First-principles data

| Formula | Symmetry | Case | Method | Remark | Result | experiment |
|---|---|---|---|---|---|---|
| paraelectric LiNbO3 | R-3c | at 10 GPa | PET-MAD-S 1.6+D3(BJ) (machine-learned potential) | - | volume per atom 9.9 Å³ per atom | LiNbO3 (R-3c) at ambient pressure: volume = 10.29 Å³/atom (diffraction) |
| Ruddlesden-Popper Ba2O4Ru | - | +1% uniaxial strain along [100] | DFT-PBEsol | - | lattice constant c 13.36 angstrom; theoretical density 7.012 g cm⁻³; mean nearest-neighbour distance 2.196 angstrom; minimum distance from Ba to its nearest neighbors 2.673 angstrom; longest Ba–neighbour distance in the first coordination sphere 2.794 angstrom; average strain perpendicular to the loading direction -0.384 % | Ba2O4Ru (K2NiF4 type, I4/mmm): a = 3.99, c = 13.43 Å (powder, synthesised at 65 kbar and 1200 C, x-ray diffraction) |
| AlBNAs | R3m | -2.25% biaxial strain in the (10-10) plane | DFT (LDA) | without LO-TO splitting | highest-frequency Γ mode without LO–TO splitting 944 cm-1 | - |
| ZrSn3O8 | P2 | - | DFT-PBEsol | - | electron effective mass 0.30 m_e | - |
| ordered NiGe0.5Si0.5 | Pmm2 | - | r2SCAN+rVV10 | - | near-Fermi-level density of states (DOS, window half-width ≈ 0.2 eV) 0.437 states/eV per atom; average vF 5.681 10⁵ m/s | - |
| ordered In0.25Ga0.5Al0.25Sb | R3m | - | DFT (LDA) | - | frequency of the lowest Γ-point optical mode (negative values denote imaginary frequencies) 31.54 cm-1 | - |
| SiGeO4 | I41md | -2% uniaxial strain along [001] | DFT-PBEsol | - | volume per atom 8.6 Å³ per atom | - |
| ordered W0.5Mo0.5O3 | P4mm | at 3 GPa | DFT-PBEsol | without LO-TO splitting | highest-frequency Γ mode without LO–TO splitting 1030 cm-1 | - |